{"compound": "tantalum germanide (Ta5Ge3)", "space_group": "I4/mcm", "system": "(001) plane strained biaxially by +0.75%", "method": "DFT-PBEsol", "volume [Å³/atom]": 16.5}
{"compound": "GeSc2Se2Te2", "space_group": "I-4m2", "method": "DFT-PBEsol", "volume [Å³/atom]": 25.6}
{"compound": "HfZr2C3", "space_group": "P-3m1", "method": "MACE-MPA-0 (machine-learned potential)", "formation energy [eV/atom]": -0.93}
{"compound": "lead titanium tin oxide (Pb2TiSnO6)", "space_group": "R3m", "method": "PBEsol+U", "hole mass (harmonic mean over directions) [m_e]": 0.831}
{"compound": "In3GaP4", "space_group": "P-43m", "system": "-2.4% biaxial strain in the (111) plane", "method": "SevenNet-l3i5 (machine-learned potential)", "volume [Å³/atom]": 24.1}
{"compound": "tin germanide (SnGe3)", "space_group": "P3m1", "method": "GFN1-xTB (tight binding)", "volume [Å³/atom]": 26.1}
{"compound": "HfTi4C2N3", "space_group": "R3m", "system": "(0001) plane strained biaxially by -1%", "method": "GFN1-xTB (tight binding)", "volume [Å³/atom]": 9.6}
{"compound": "zirconium bismuth phosphide (Zr4Bi5P3)", "space_group": "Pm", "method": "DFT (LDA)", "formation energy [eV/atom]": -0.55}
{"compound": "intermetallic Ti3Zn", "space_group": "Pm-3m", "method": "DFT-PBE", "volume [Å³/atom]": 16.2}
{"compound": "thulium vanadium boride (Tm2V17B2)", "space_group": "C2/m", "method": "DFT-PBE", "formation energy [eV/atom]": 0.07}
{"compound": "InAlPAs", "space_group": "R3m", "system": "+3% biaxial strain in the (0001) plane, other dimensions held", "method": "PET-OMat-S (machine-learned potential)", "lowest optical phonon at the zone centre (negative if imaginary) [cm⁻¹]": 71.17}
{"compound": "thortveitite-type indium digermanate", "space_group": "C2/m", "system": "uniaxially strained by -1% along [001]", "method": "DFT-PBEsol", "calculated band gap [eV]": 1.99, "expt.": "unstrained In2Ge2O7 (C2/m): band gap 4.43 eV"}
{"compound": "wurtzite gallium(III) arsenide", "system": "(0001) plane strained biaxially by -1.2%", "method": "DFT-PBE", "volume [Å³/atom]": 23.2, "expt.": "unstrained GaAs (F-43m): volume 22.59 Å³/atom (diffraction)"}
{"compound": "BN (boron nitride)", "system": "ultrathin sheet", "method": "DFT-PBE", "calculated smallest direct gap [eV]": 4.681}
{"compound": "ScGa2B3N6", "space_group": "Cm", "method": "DFT-PBEsol", "density [g/cm³]": 4.695, "mean distance to the nearest neighbour [Å]": 1.664, "lattice constant a [Å]": 10.64, "lattice constant b [Å]": 2.909, "lattice constant c [Å]": 7.123, "β of the conventional cell [°]": 105.1}
{"compound": "Cs2MnSe2O6", "space_group": "R-3m", "method": "PBE+U", "largest spin moment on one atom [μB]": 4.650}